DFT-PBEsol predicts that Cd substituting for Mn in SrMnF5 in C2/c (1 in 4) (remark: not the ground state; doubtful) has a computed maximum gap around the Fermi energy of 0.684 eV.
rMS-RPBEl gives Al3As6In4P in R3m a computed maximum gap around the Fermi energy of 0.713 eV and a computed energy gap between occupied and unoccupied states of 0.713 eV.
DFT-r2SCAN gives a Sc substitutional on Ni in ilmenite nickel titanate in R-3 (12.5% Sc doping) (remark: not the ground state) a computed maximum gap around the Fermi energy of 2.053 eV and a computed energy gap between occupied and unoccupied states of 0.000 eV.
DD-r2SCANH gives Sn2Ge3Si7 in Pm a computed maximum gap around the Fermi energy of 0.831 eV and a computed energy gap between occupied and unoccupied states of 0.831 eV.
DFT-r2SCAN gives a Li substitutional on Na (site 1 of 2) in Cl6KLaNa2 in R3 (1 out of 6) a computed maximum gap around the Fermi energy of 5.094 eV and a computed energy gap between occupied and unoccupied states of 5.094 eV.
DFT-HSE06 predicts that Rh substituting for Ge in HfGeO4 in C2/c (1 in 4) (remark: doubtful) has a computed maximum gap around the Fermi energy of 2.009 eV.
HSEsol gives a Mg substitutional on Ca in CaCu2O4 in I41/a (1 out of 4) a computed maximum gap around the Fermi energy of 2.072 eV and a computed energy gap between occupied and unoccupied states of 2.072 eV.
r2SCAN+D3(BJ)-ATM gives a neutral Ba vacancy defect (9-fold site) in Ba2MgP2 in Cmc21 (30-site supercell) (remark: doubtful: the moment doesn't fit the electron count, so bands are partly filled on this k-mesh) a computed maximum gap around the Fermi energy of 1.305 eV and a computed energy gap between occupied and unoccupied states of 0.000 eV.
sX-LDA gives FeGeK2Te4 in I-42m (remark: doubtful: the k-points may have missed a band edge, or a crossing of bands) a computed maximum gap around the Fermi energy of 0.431 eV and a computed energy gap between occupied and unoccupied states of 0.431 eV.
DFT-r2SCAN predicts that a neutral Br vacancy defect in Br4PdTl2 in P4/mmm (28-site supercell) has a computed maximum gap around the Fermi energy of 0.890 eV and a computed energy gap between occupied and unoccupied states of 0.610 eV.
revPBE0 gives CsCu3K2Sb2 in R-3m a computed maximum gap around the Fermi energy of 2.472 eV and a computed energy gap between occupied and unoccupied states of 2.472 eV.
TPSSh gives La3Ga5SnO14 in P321 a computed maximum gap around the Fermi energy of 4.595 eV and a computed energy gap between occupied and unoccupied states of 4.595 eV. As measured, it has a band gap of 4.6 eV (UV-vis absorption edge).
r2SCAN+D3(BJ) predicts that Ga5In3S4Se4 in P1 has a computed maximum gap around the Fermi energy of 1.363 eV and a computed energy gap between occupied and unoccupied states of 1.363 eV.
MS1 predicts that a Pt substitutional on Cd in orthorhombic cadmium stannate (1 out of 8) has a computed maximum gap around the Fermi energy of 0.477 eV and a computed energy gap between occupied and unoccupied states of 0.477 eV.
mBEEF predicts that a neutral O interstitial in CdTe2Zn in P-4m2 (32-site supercell) has a computed maximum gap around the Fermi energy of 1.385 eV and a computed energy gap between occupied and unoccupied states of 1.385 eV.
WC predicts that F6InRh in R-3 has a computed maximum gap around the Fermi energy of 1.513 eV and a computed energy gap between occupied and unoccupied states of 1.513 eV.
DFT-HSE06 gives a neutral Rb vacancy defect (site 1 of 2) in Po3Rb2 in Cc (30-site supercell) (remark: doubtful) a computed maximum gap around the Fermi energy of 0.498 eV and a computed energy gap between occupied and unoccupied states of 0.000 eV.
r2SCANh gives a Sb substitutional on Te in CuNa5O2Te in P4/mmm (1 out of 4) a computed maximum gap around the Fermi energy of 1.508 eV, a computed energy gap between occupied and unoccupied states of 0.000 eV, a total magnetization of the cell of 1 μ_B and a maximum site-projected spin moment of 0.508 μ_B.
DFT-PBEsol predicts that an Au substitutional on Mg in Mg6O8Si in Fm-3m (1 out of 12) (remark: doubtful) has a computed maximum gap around the Fermi energy of 1.218 eV.
DFT-HSE06 predicts that a Ga substitutional on Sn (site 1 of 2) in Ca2O8Sn3 in C2/m (1 out of 6) has a computed maximum gap around the Fermi energy of 3.425 eV, a computed energy gap between occupied and unoccupied states of 0.420 eV, a total magnetization of the cell of 1 μ_B and a maximum site-projected spin moment of 0.234 μ_B.
mBEEF predicts that a Ge substitutional on S in 3R beta-CCuNS in R3m (1 out of 8) has a computed maximum gap around the Fermi energy of 1.413 eV and a computed energy gap between occupied and unoccupied states of 0.000 eV. Experiment gives undoped CCuNS (beta, hexagonal (rhombohedral), R3m) a band gap of 3.6 eV (powder, UV-visible absorption).
DD-RSH-CAM gives a neutral Ca-on-Pb antisite in CaPbHf2O6 in Imm2 (40-atom cell) a computed maximum gap around the Fermi energy of 5.453 eV and a computed energy gap between occupied and unoccupied states of 5.453 eV.
DFT-HSE06 gives Al7GaP8 in P3m1 a computed maximum gap around the Fermi energy of 2.484 eV and a computed energy gap between occupied and unoccupied states of 2.484 eV.
DFT-PBEsol predicts that a Si substitutional on N (site 2 of 2) in β-germanium nitride in P63/m (1 out of 16) has a computed maximum gap around the Fermi energy of 1.767 eV and a computed energy gap between occupied and unoccupied states of 0.000 eV.
DFT-HSE06 predicts that BeC16Mg7 in Immm (far configuration) has a computed maximum gap around the Fermi energy of 3.584 eV, a computed energy gap between occupied and unoccupied states of 3.584 eV and an energy change ΔE on forming the pair from isolated defects of 1.580 eV.
HSE12 gives Pb4Se3Te in P4/mmm a computed maximum gap around the Fermi energy of 0.739 eV and a computed energy gap between occupied and unoccupied states of 0.739 eV.
DFT-HSE06 gives Br4InK2Na in P2/m a computed maximum gap around the Fermi energy of 3.689 eV and a computed energy gap between occupied and unoccupied states of 3.689 eV.
DD-r2SCANH gives a W substitutional on Cr in Cr2H4K2MgO10 in P-1 (1 out of 6) a computed maximum gap around the Fermi energy of 6.563 eV and a computed energy gap between occupied and unoccupied states of 6.563 eV.
DFT-HSE06 predicts that Ga7P6Sb in R3m has a computed maximum gap around the Fermi energy of 0.647 eV and a computed energy gap between occupied and unoccupied states of 0.647 eV.
r2SCANh predicts that a neutral Se vacancy defect (site 3 of 3) in Ba2Se3Zn in Pnma (48-site supercell) has a computed maximum gap around the Fermi energy of 1.809 eV and a computed energy gap between occupied and unoccupied states of 1.809 eV.
DFT-HSE06 gives BiO4Te in P1 a computed maximum gap around the Fermi energy of 3.854 eV and a computed energy gap between occupied and unoccupied states of 3.854 eV.
DFT-HSE06 gives a neutral Al interstitial in TlMnAlF6 in P312 (27-atom cell) a computed maximum gap around the Fermi energy of 1.595 eV, a computed energy gap between occupied and unoccupied states of 1.547 eV, a total magnetization of the cell of 14 μ_B and a maximum site-projected spin moment of 4.446 μ_B.